1. Ca2Sr6As2Te5 (R-3m): r2SCAN+rVV10 theoretical density 4.43 g/cm^3, formation energy with respect to competing phases 1 meV/atom, cohesion energy 4.14 eV/atom
2. AuTi2N (P4/nmm): r2SCAN meta-GGA (remark: the magnetic order is undecided) largest atom-resolved magnetic moment 0.27 μB, saturation magnetisation μ_0M_s 0.09 T, modulus of the electron spin polarization P(EF) 2 %, ferromagnetic stabilization energy relative to the lowest competing magnetic order 1 meV per magnetic atom
3. AlOF (Pnma): r2SCAN meta-GGA net spin moment 0.00 μB/atom
4. Be2TeSe (I-42d): HSE06 hybrid DFT calculated band gap Eg 2.93 eV
5. cubic La2O3 (Ia-3), ion: O, by: vacancy, directions: 3: a search for hops corrected in HSE06 (with a learned potential, which alone relaxed some or all structures) (remark: here with no correction for the supercell's size) activation energy for oxygen migration in all three dimensions by the vacancy mechanism, calculated with HSE06 0.75 eV
6. MgAgGe22O46 (P-1): r2SCAN meta-GGA (remark: the magnetic order is undecided) net spin moment 0.01 μB/atom
7. Ba2YNbO6 (Fm-3m): r2SCAN meta-GGA theoretical density 6.06 g/cm^3, formation energy with respect to competing phases -68 meV/atom, cohesion energy 6.56 eV/atom [measured: density 6.11 g/cm³]
8. Al4Zn3Zr (P4/mmm): r2SCAN meta-GGA net spin moment 0.00 μB/atom
9. Al7Ti3 (C2/m), (30-1) slab: r2SCAN meta-GGA γ_surf 1.77 J m-2
10. Zn12As7Te2 (Cm), (112) slab: r2SCAN meta-GGA γ_surf 0.42 J m-2
11. YHfF7 (P21): r2SCAN meta-GGA K0 54 GPa
12. enargite-type Cu3PSe4: HSE06 hybrid DFT calculated band gap Eg 1.08 eV [measured: optical gap 1.4 eV (at room temperature, by diffuse reflectance, on a powder)]
13. SmNi2Si2 (I4/mmm): r2SCAN meta-GGA K0 142 GPa
14. PdAg2F (R3m): r2SCAN meta-GGA theoretical density 9.60 g/cm^3, formation energy with respect to competing phases 33 meV/atom, electronic density of states at the Fermi level N(EF) 0.41 per eV per atom
15. Al3Co4Ta (I4/mmm), (116) slab: r2SCAN meta-GGA γ_surf 2.66 J m-2
16. TiHfN2 (R-3m), compare: mixture: BEEF-vdW formation energy calculated with the BEEF-vdW functional -1.601 eV/atom, BEEF-vdW ensemble standard deviation of the formation energy 0.233 eV/atom, spread in the energy relative to the mixture of competing phases 9 meV/atom, ensemble probability of stability against decomposition into its competing phases 0.00 %
17. GaInTe2 (P6_3mc): HSE06 hybrid DFT calculated minimum direct energy gap 1.30 eV, bandgap calculated with spin–orbit coupling (SOC) 1.16 eV, theoretical density 5.10 g/cm^3, formation energy with respect to competing phases 24 meV/atom
18. BaMg2Sb2 (P-3m1): HSE06 hybrid DFT calculated minimum direct energy gap 2.15 eV, bandgap calculated with spin–orbit coupling (SOC) 1.13 eV
19. LaBiAl2O6 (R3), (02-21) surface: r2SCAN meta-GGA γ_surf 1.33 J m-2
20. Rb2GeBr4 (Pnma): r2SCAN meta-GGA shear modulus 6 GPa, Young's modulus 14 GPa
21. Zn2SbI (I-42d): HSE06 hybrid DFT calculated minimum direct energy gap 2.13 eV, bandgap calculated with spin–orbit coupling (SOC) 1.86 eV
22. Al2O3 (C2/c), (010) slab: DFT (PBEsol) γ_surf 1.49 J m-2 [measured: Al2O3 (phase not stated): mean surface energy 0.905 J/m² (face)]
23. Y13BaRb12SbS25 (R3): r2SCAN meta-GGA theoretical density 3.74 g/cm^3, formation energy with respect to competing phases 24 meV/atom, cohesion energy 4.82 eV/atom
24. Al4Na3KTe6 (C2/m): r2SCAN meta-GGA average volume per atom 31.5 Å^3/atom